{"formula": "B11 TiAu", "xc": "HSEsol", "DOS within ~0.4 eV of E_F [states/eV per atom]": 0.380}
{"formula": "YNiIn", "sg": "P31m", "xc": "mBEEF", "DOS within ~0.4 eV of E_F [states/eV per atom]": 0.681}
{"formula": "Ta7W5", "sg": "#65", "case": "Fe substitutional on W (next to 7 Ta and 7 W), 1-in-10 replacement", "xc": "SG4", "DOS within ~0.4 eV of E_F [states/eV per atom]": 0.781}
{"formula": "Hf4Ir3Cu", "sg": "#25", "case": "neutral Ir vacancy (site 1 of 3), 32-atom simulation cell", "xc": "GGA-PBEsol", "DOS within ~0.4 eV of E_F [states/eV per atom]": 0.659}
{"formula": "WAlN2", "sg": "P3m1", "xc": "HSE", "DOS within ~0.4 eV of E_F [states/eV per atom]": 0.172}
{"formula": "fluorite americium dioxide", "case": "N substitutional on O, 1-in-16 replacement", "xc": "vdW-DF-cx+U", "remark": "doubtful", "DOS within ~0.4 eV of E_F [states/eV per atom]": 0.502, "spin polarization around the Fermi energy [%]": 99.95}
{"formula": "Y3Cu9ZnGa5", "sg": "R32", "case": "middle pair", "xc": "r²SCAN", "DOS within ~0.4 eV of E_F [states/eV per atom]": 0.444, "energy change ΔE on forming the pair from isolated defects [eV]": -0.011}
{"formula": "MgZrPdCu", "sg": "#216", "case": "neutral Pd-on-Mg antisite defect, 32-atom simulation cell", "xc": "GGA-PBEsol", "DOS within ~0.4 eV of E_F [states/eV per atom]": 0.686}
{"formula": "Ti2NbZn", "sg": "#123", "case": "neutral Nb vacancy, 32-atom simulation cell", "xc": "r²SCAN+D3(BJ)", "DOS within ~0.4 eV of E_F [states/eV per atom]": 1.027}
{"formula": "Ca2Pd3Zn", "sg": "#166", "case": "Zr substitutional on Ca, 1-in-8 replacement", "xc": "r²SCAN+SOC", "DOS within ~0.4 eV of E_F [states/eV per atom]": 0.438}
{"formula": "SrRh2Sn2", "sg": "#129", "xc": "GGA-PBEsol", "DOS within ~0.4 eV of E_F [states/eV per atom]": 0.572}
{"formula": "Y4Ga3Al", "sg": "Pmm2", "case": "neutral Xe interstitial, 32-atom cell", "xc": "r²SCAN+rVV10", "DOS within ~0.4 eV of E_F [states/eV per atom]": 0.638}
{"formula": "MgAu4Zn2Al", "sg": "#166", "xc": "rev-vdW-DF2", "DOS within ~0.4 eV of E_F [states/eV per atom]": 0.253}
{"formula": "Zr3AlO", "sg": "#63", "xc": "HSE12s", "DOS within ~0.4 eV of E_F [states/eV per atom]": 0.454}
{"formula": "CaZnGe", "sg": "#194", "xc": "HSE", "DOS within ~0.4 eV of E_F [states/eV per atom]": 0.183}
{"formula": "TaNbN2", "sg": "P-3m1", "case": "neutral Nb vacancy, 36-atom cell", "xc": "GGA-PBEsol", "DOS within ~0.4 eV of E_F [states/eV per atom]": 0.331}
{"formula": "Y3ZrRh4", "sg": "#123", "case": "neutral Zr vacancy, 32-atom simulation cell", "xc": "HISS", "DOS within ~0.4 eV of E_F [states/eV per atom]": 0.347}
{"formula": "Sr2Au4AlSn3", "sg": "#115", "case": "Eu substitutional on Sr, 1-in-6 replacement", "xc": "r²SCAN", "DOS within ~0.4 eV of E_F [states/eV per atom]": 0.509, "spin polarization around the Fermi energy [%]": 29.26, "total spin magnetic moment of the cell [Bohr magnetons]": 6.933, "largest local magnetic moment (spin contribution) [Bohr magnetons]": 6.497}
{"formula": "HfZr2Ti3N6", "sg": "P2/m", "xc": "rev-vdW-DF2", "DOS within ~0.4 eV of E_F [states/eV per atom]": 0.431}
{"formula": "NiBiO4", "sg": "I41md", "xc": "vdW-DF-C09", "DOS within ~0.4 eV of E_F [states/eV per atom]": 0.438, "spin polarization around the Fermi energy [%]": -36.29, "largest local magnetic moment (spin contribution) [Bohr magnetons]": 0.647}
{"formula": "CrFeAs", "sg": "#189", "measured": "ordered moment = 1.38 μB (single crystal, for Cr, 2.5 K, single-crystal neutron diffraction)", "xc": "optPBE-vdW", "remark": "not the ground state", "DOS within ~0.4 eV of E_F [states/eV per atom]": 1.033, "spin polarization around the Fermi energy [%]": 22.08, "largest local magnetic moment (spin contribution) [Bohr magnetons]": 1.933}
{"formula": "TiTaMn4", "sg": "#216", "case": "vanadium substitutional on Mn, 1-in-16 replacement", "xc": "GGA-PBEsol", "DOS within ~0.4 eV of E_F [states/eV per atom]": 1.331, "spin polarization around the Fermi energy [%]": 9.02, "total spin magnetic moment of the cell [Bohr magnetons]": 7.363, "largest local magnetic moment (spin contribution) [Bohr magnetons]": 0.620}
{"formula": "Mn3Fe2Pd2Ni3", "sg": "#99", "case": "Au substitutional on Pd (next to 8 Fe and 4 Pd), Au doping level: 12.5%", "xc": "EV93", "DOS within ~0.4 eV of E_F [states/eV per atom]": 0.674, "spin polarization around the Fermi energy [%]": -52.33, "total spin magnetic moment of the cell [Bohr magnetons]": 78.5, "largest local magnetic moment (spin contribution) [Bohr magnetons]": 3.660}
{"formula": "LaZnSi", "sg": "#22", "xc": "SOGGA", "DOS within ~0.4 eV of E_F [states/eV per atom]": 0.548}